Computed values

formula; symmetry; case; theory; remark; result; lab value
MgPb4SSe4; I4/m; at 1.5 GPa; PBEsol; -; hole effective mass (harmonic mean over directions) 0.165 mₑ; -
hcp Li; P6_3/mmc; -; GW (G0W0 from PBE); -; "near-Fermi-level density of states (DOS, window half-width ≈ 0.2 eV) 0.506 states/eV per atom; average Fermi velocity 7.606 10⁵ m/s"; -
triclinic C46H26Br6N8O12; P-1; external pressure of 1.5 GPa; rVV10; without LO-TO splitting; highest Γ-point phonon frequency 3212 cm^-1; -
Mn5SeTe4; I-4m2; on the lattice of Cd5SeTe4; r²SCAN; -; K0 30 GPa; -
cubic Pb2SnTiO6; Fm-3m; biaxially strained by +2.25% in the (001) plane; SevenNet-l3i5 (machine-learned potential); -; atomic volume 13.7 Å^3/atom; -
monoclinic Hf4Se5S3; Pm; Pm-type order, 54% pairs of dissimilar atoms; r2SCAN+D3(BJ); -; calculated energy band gap 0.74 eV; -
orthorhombic Fe6GaAl5; Cmmm; magnetic moments reversed on every other (001) plane; PBEsol; -; "near-Fermi-level density of states (DOS, window half-width ≈ 0.4 eV) 1.219 states/eV per atom; max. atomic spin moment ms 0.712 μB; relative energy vs. the run started from ferromagnetic order 20.34 meV per Fe atom"; -
hexagonal ZrCu2Pb; P6_3/mmc; -; MACE-MPA-0 (machine-learned potential); -; wavenumber of the lowest-lying optical phonon at the Brillouin zone centre (negative if imaginary) 66.16 cm^-1; -
orthorhombic V2Pd; Cmmm; -; r2SCAN+rVV10; doubtful: it includes the strain energy of another functional's geometry; total energy with respect to the Fmmm-ordered phase 102.0 meV/atom; -
rhombohedral TiNbMo2O6; R3; -; HSE06; -; max. atomic spin moment ms 2.005 μB; -
PAuF6; Fm-3m; -; r²SCAN; -; "crystal density 4.066 g/cc; mean nearest-neighbor separation 1.730 angstrom; cell parameter a 8.236 angstrom; mean distance d_avg of the 6 nearest atoms from the P site 1.620 angstrom"; -
T′-phase La2CuO4; -; biaxially strained by -0.8% in the (100) plane; MACE-MPA-0 (machine-learned potential); -; atomic volume 14.5 Å^3/atom; unstrained La2CuO4 (Cmce): volume 13.63 Å³/atom (diffraction)
Cd6SSe2Te3; C2/m; -; r²SCAN; -; near-Fermi-level density of states (DOS, window half-width ≈ 0.4 eV) 0.186 states/eV per atom; -
tetragonal Sr2Ir; I4/mcm; -; PET-OMAD-S (machine-learned potential); -; enthalpy of formation -0.06 eV atom⁻¹; -
orthorhombic MgCd3O4; Pmmm; biaxially strained by +3% in the (001) plane; AM05; -; atomic volume 12.6 Å^3/atom; -
Ge8H19AlCl2N2; P21; -; mBJ; -; electron effective mass m* 2.43 mₑ; -
rhombohedral TiNb5Si3; R3; -; HSE06; -; calculated energy band gap 0.00 eV; -
Al2TaNbO8; Cm; -; SevenNet-0+D3(BJ) (machine-learned potential); -; atomic volume 12.0 Å^3/atom; -
tetragonal Ni9ZnBi2; P4/mmm; -; SevenNet-0 (machine-learned potential); -; K0 142 GPa; -
orthorhombic PdAu2; Fmmm; -; PBEsol; -; near-Fermi-level density of states (DOS, window half-width ≈ 0.4 eV) 0.455 states/eV per atom; -
hexagonal TiCr2RuC2; P6_3/mmc; -; HSE06; doubtful: the cells may be in different spin or electronic states, so their differences needn't come from the stated change; enthalpy of formation 0.09 eV atom⁻¹; -
monoclinic Cr2Ti3O8; C2/m; lattice fixed to that of Cu2Ti3O8; PBEsol; -; calculated energy band gap 0.00 eV; -
Pu2O3; P-3m1; -; PBEsol; -; "single-crystal elastic constant C44 59.39 GPa; Poisson's ratio (Voigt–Reuss–Hill average) 0.358; longitudinal sound velocity vl (polycrystalline) 4.131 km s⁻¹; polycrystalline transverse sound velocity 1.943 km s⁻¹; Debye temperature from elastic wave velocities 270.1 K"; -
NaPbTiBiO6; F-43m; -; PBEsol; -; electron effective mass m* 0.35 mₑ; -